GW (G0W0 from PBE) predicts that h-MgO (P63/mmc) (+2.25% uniaxial strain along [0001]) has a calculated smallest direct gap of 5.326 eV. Experiment gives unstrained MgO (Fm-3m) a band gap of 7.8 eV (direct).
PBE+D3 gives Zn2MgO3 (P3m1) (-2% isotropic strain within the (0001) plane) a calculated smallest direct gap of 1.234 eV. Measurements on Zn2MgO3 (alloy, P63mc) find a band gap of 3.99 eV (film, optical transmission).
r²SCAN gives GaIn3P4 (P3m1) (+2% uniaxial strain parallel to [1-100]) a calculated smallest direct gap of 0.601 eV. When In0.75Ga0.25P (P63mc) is measured, the band gap is 1.6 eV (nanostructure, 10 K, photoluminescence assigned to band-to-band emission).
GW (G0W0 from PBE) predicts that cubic strontium hafnate (Pm-3m) (8 GPa) has a calculated smallest direct gap of 5.882 eV. When SrHfO3 (Pnma) is measured, the band gap is 6.1 eV (film, spectroscopic ellipsometry).
r²SCAN predicts that ZrSi2O6 (C222) has a calculated smallest direct gap of 5.822 eV.
HSE06@PBE gives GaP (R-3m) (-0.8% biaxial strain in the (10-10) plane) a calculated smallest direct gap of 1.792 eV. In experiments on unstrained GaP (F-43m), the smallest direct gap is 2.8 eV.
r2SCANh gives ZrSnO3 (Pm-3m) (starting from the Pm-3m structure) a calculated smallest direct gap of 2.698 eV.
GGA-PBEsol predicts that tantalum pentoxide (Pmmn) has a calculated smallest direct gap of 2.710 eV. As measured, Ta2O5 (Amm2) has a band gap of 4.0 eV (powder, diffuse reflectance).